{"compound": "Cd4ZnTe5", "space_group": "Imm2", "method": "GGA-PBE", "lattice constant a [Å]": 4.611, "lattice constant b [Å]": 23.10, "lattice constant c [Å]": 6.533, "density [g/cm³]": 5.503, "mean distance to the nearest neighbour [Å]": 2.790, "shortest distance from Cd to its first shell of neighbours [Å]": 2.850}
{"compound": "Ru3IrO8", "space_group": "P2/m", "method": "GGA-PBE", "lattice constant a [Å]": 4.523, "lattice constant b [Å]": 3.144, "lattice constant c [Å]": 9.052, "density [g/cm³]": 8.042, "mean distance to the nearest neighbour [Å]": 1.957, "β of the conventional cell [°]": 90.02}
{"compound": "zirconium titanate", "space_group": "Pnc2, orthorhombic", "method": "GGA-PBEsol", "lattice constant a [Å]": 5.008, "lattice constant b [Å]": 4.815, "lattice constant c [Å]": 5.592, "density [g/cm³]": 5.002, "mean distance to the nearest neighbour [Å]": 1.910, "measured": "ZrTiO4 (orthorhombic, Pbcn): density 5.15 g/cm³ (theoretical density from unit cell)"}
{"compound": "PbSn2Se3", "space_group": "P-3m1, trigonal", "system": "-4.5% uniaxial strain parallel to [0001]", "method": "GGA-PBEsol", "lattice constant a [Å]": 4.308, "lattice constant c [Å]": 9.940, "density [g/cm³]": 7.085, "mean distance to the nearest neighbour [Å]": 2.978, "shortest distance from Se to its first shell of neighbours [Å]": 2.968, "longest distance from Se to its first shell of neighbours [Å]": 3.029}
{"compound": "Mn3Au2Al", "space_group": "Fd-3m, cubic", "method": "GGA-PBE", "lattice constant a [Å]": 11.71}
{"compound": "Hf2VN3", "space_group": "P-3m1, trigonal", "system": "-2.4% (11-20) biaxial strain", "method": "r²SCAN", "lattice constant a [Å]": 3.109, "lattice constant c [Å]": 14.55, "density [g/cm³]": 11.99, "mean distance to the nearest neighbour [Å]": 2.130, "shortest distance from V to its first shell of neighbours [Å]": 2.027, "longest distance from V to its first shell of neighbours [Å]": 2.280}
{"compound": "NaLaAg2Zn2", "space_group": "Cm, monoclinic", "system": "+0.8% uniaxial strain parallel to [010]", "method": "GGA-PBEsol", "lattice constant a [Å]": 10.37, "lattice constant b [Å]": 4.701, "lattice constant c [Å]": 7.238, "density [g/cm³]": 6.593, "mean distance to the nearest neighbour [Å]": 2.765, "shortest distance from La to its first shell of neighbours [Å]": 3.075}
{"compound": "NbTi3O8", "space_group": "Pmm2, orthorhombic", "method": "GGA-PBEsol", "lattice constant a [Å]": 3.845, "lattice constant b [Å]": 6.057, "lattice constant c [Å]": 8.921, "density [g/cm³]": 2.914, "mean distance to the nearest neighbour [Å]": 1.869, "shortest distance from O to its first shell of neighbours [Å]": 1.791}
{"compound": "ZnNi2O4", "space_group": "Imma", "system": "-1.5% uniaxial strain along [100]", "method": "GGA-PBEsol", "lattice constant a [Å]": 5.631, "lattice constant b [Å]": 5.759, "lattice constant c [Å]": 8.360, "density [g/cm³]": 6.047, "mean distance to the nearest neighbour [Å]": 1.916, "shortest distance from O to its first shell of neighbours [Å]": 1.903}
{"compound": "TaOsMgZn", "space_group": "P4mm, tetragonal", "system": "at p = 8 GPa", "method": "GGA-PBEsol", "lattice constant a [Å]": 3.226, "lattice constant c [Å]": 5.850, "density [g/cm³]": 12.57, "mean distance to the nearest neighbour [Å]": 2.547, "mean distance from the Mg site to its 14 nearest neighbours [Å]": 2.960}
{"compound": "RbAu3Se2", "space_group": "P-3m1", "system": "+1.2% biaxial strain in the (0001) plane", "method": "GGA-PBEsol", "lattice constant a [Å]": 6.085, "lattice constant c [Å]": 5.267, "density [g/cm³]": 8.203, "mean distance to the nearest neighbour [Å]": 2.650, "shortest distance from Se to its first shell of neighbours [Å]": 2.454, "longest distance from Se to its first shell of neighbours [Å]": 2.454, "measured": "unstrained RbAu3Se2 (P-3m1): a = 6.112, c = 5.224 Å (diffraction)"}
{"compound": "HfZrO4", "space_group": "P-4m2", "system": "+0.8% uniaxial strain along [110]", "method": "GGA-PBE", "lattice constant a [Å]": 3.616, "lattice constant c [Å]": 5.249, "density [g/cm³]": 8.073, "mean distance to the nearest neighbour [Å]": 2.074, "shortest distance from O to its first shell of neighbours [Å]": 2.069, "longest distance from O to its first shell of neighbours [Å]": 2.080}
{"compound": "Ag3Cu3In2", "space_group": "Pmm2, orthorhombic", "system": "+2% uniaxial strain parallel to [100]", "method": "GGA-PBEsol", "lattice constant a [Å]": 2.971, "lattice constant b [Å]": 8.605, "lattice constant c [Å]": 5.168, "density [g/cm³]": 9.351, "mean distance to the nearest neighbour [Å]": 2.678, "shortest distance from Ag to its first shell of neighbours [Å]": 2.615}
{"compound": "Sn2S2SeTe", "space_group": "P3m1", "system": "-0.5% uniaxial strain along [0001]", "method": "PBE+D3(BJ)", "lattice constant a [Å]": 3.800, "lattice constant c [Å]": 24.07, "density [g/cm³]": 5.607, "mean distance to the nearest neighbour [Å]": 2.698, "shortest distance from Sn to its first shell of neighbours [Å]": 2.618, "longest distance from Sn to its first shell of neighbours [Å]": 2.932}
{"compound": "TaNb7N8", "space_group": "Pmm2, orthorhombic", "system": "+3% uniaxial strain parallel to [010]", "method": "r²SCAN", "lattice constant a [Å]": 2.951, "lattice constant b [Å]": 5.759, "lattice constant c [Å]": 10.22, "density [g/cm³]": 9.016, "mean distance to the nearest neighbour [Å]": 2.226, "shortest distance from Ta to its first shell of neighbours [Å]": 2.214}
{"compound": "InGa5AlSb7", "space_group": "R3m, rhombohedral", "method": "GGA-PBE", "lattice constant a [Å]": 4.439, "lattice constant c [Å]": 76.15, "density [g/cm³]": 5.147, "mean distance to the nearest neighbour [Å]": 2.701, "shortest distance from In to its first shell of neighbours [Å]": 2.792, "longest distance from In to its first shell of neighbours [Å]": 2.855}